First-principles data

Within MACE-MPA-0 (machine-learned potential), monoclinic Co-Pd-Ni compound Co2PdNi3 (P2/m, #10) (remark: without LO-TO splitting) is found to have an ω_max(Γ) of 273 1/cm.
monoclinic AlBGaSb3 (Cm, #8) was studied in evGW@r2SCAN, where its computed bandgap equals 0.8 eV.
Within TM, trigonal tungsten molybdenum chromium nitride (W2Mo2CrN5) (P3m1, #156) (P3m1 order with 4% unlike pairs) (remark: doubtful: it includes the strain energy of another functional's geometry) is found to have a total energy minus that of the P3m1 configuration in which 9% of pairs are unlike of 8.905 meV/atom.
monoclinic As4Ga2In3Sb (Cm, #8) was studied in PET-OMAD-S (machine-learned potential), where its formation energy from the elements equals -0.2 eV/atom.
Within mBEEF, rhombohedral Ta-Mo compound TaMo6 (R-3m, #166) (remark: doubtful: it includes the strain energy of another functional's geometry) is found to have a formation energy from the elements of -0.1 eV/atom.
C14H12Cl6Si2 (P-1) was studied in HSE06+D3, where its d_max from H to its first coordination shell equals 1.096 Å.
Within PBEsol, Ni2Pd8Ga (C2/m) (no spin) is found to have a computed bandgap of 0.0 eV.
Within rVV10, tetragonal tin mercury sulfide (Sn2HgS3) (I4/mmm, #139) is found to have a minimum optical phonon frequency ω_min at the Γ point (imaginary modes negative) of 32.29 1/cm.
Within r2SCAN, Nb2Ru7Co (P3m1) is found to have a mass density of 11.20 g cm⁻³, a mean distance to the closest neighbouring atom of 2.631 Å, a length of lattice vector a of 2.734 Å, a cell length c of 21.82 Å and a mean bond length between the Nb site and its 12 nearest neighbours of 2.775 Å.
rhombohedral Ca-Au-In-Sn compound CaAu4In2Sn (R-3m, #166) was studied in HSE03, where its D(E) averaged from about 0.2 eV below to about 0.2 eV above E_F equals 0.329 states/eV per atom.
Within HSE06, wurtz-stannite AgCd2GaS4 (-4.5% biaxial strain in the (001) plane, other dimensions held) is found to have a computed bandgap of 2.4 eV. Experiment gives unstrained AgCd2GaS4 (Pmn21) a band gap of 2.15 eV (300 K).
rhombohedral Al4As4SZn (R3m, #160) (-1.2% biaxial strain in the (0001) plane) was studied in HSE06, where its mean atomic volume equals 22 A^3/atom.
monoclinic CClLaN2 (P21/m, #11) (-3.6% biaxial strain in the (001) plane) was studied in PBEsol, where its d_max from Cl to its first coordination shell equals 3.525 Å and its perpendicular strain ε_⊥ along the (001) normal equals 3.471 %.
monoclinic C5H8F4N2O (C2/c, #15) (+0.75% biaxial strain in the (001) plane) was studied in r2SCAN+D3(BJ), where its d_max from N to its first coordination shell equals 1.464 Å.
Within HSE06, triclinic silver gold cadmium oxide (Ag3AuCd2O8) (P-1, #2) (-2.4% biaxial strain in the (010) plane) is found to have a computed bandgap of 2.1 eV.
Within HSE06, orthorhombic niobium ruthenium silicide (NbRu6Si5) (Cmmm, #65) is found to have a formation energy from the elements of -0.7 eV/atom.
tetragonal cadmium zinc telluride (CdZn3Te4) (P-4m2, #115) was studied in Stillinger-Weber (force field), where its B_0 equals 49 GPa.
Within HSE06, monoclinic strontium calcium nitride (SrCaN4) (C2, #5) (at 6 GPa) is found to have a D(E) averaged from about 0.2 eV below to about 0.2 eV above E_F of 0.369 states/eV per atom.
tetragonal platinum zirconium oxide (Pt2Zr2O) (P4/mmm, #123) was studied in BEEF-vdW, where its second-order elastic constant C33 equals 262.6 GPa, its second-order elastic constant C44 equals 46.04 GPa, its polycrystalline Poisson's ratio ν (Hill average) equals 0.368, its polycrystalline P-wave velocity equals 4.412 km/s, its shear sound speed (polycrystalline) equals 2.016 km/s and its elastic Debye temperature θ_D equals 266.1 K.
tetragonal platinum cobalt germanide (Pt4Co4Ge) (I4/mmm, #139) was studied in SevenNet-0 (machine-learned potential), where its B_0 equals 203 GPa.
Within SevenNet-l3i5 (machine-learned potential), AgNi (P4/mmm) is found to have a G_VRH of 52.31 GPa, a Young's modulus E in the Hill approximation of 138.8 GPa, a second-order elastic constant C11 of 218.0 GPa, a second-order elastic constant C12 of 75.46 GPa, a second-order elastic constant C13 of 112.8 GPa and a second-order elastic constant C33 of 162.5 GPa.
monoclinic silver aluminum tin sulfide (AgAlSnS4) (C2, #5) was studied in PBEsol, where its effective mass of electrons equals 0.25 m₀.
tetragonal Hf-Pd-Ag compound HfPdAg (I4mm, #107) (+0.5% uniaxial strain along [110]) was studied in optPBE-vdW, where its mean atomic volume equals 18 A^3/atom.
Within r2SCAN, Cs2Cu2HfSe4 (P2) (C222 order with 50% unlike pairs) is found to have a mean atomic volume of 28 A^3/atom.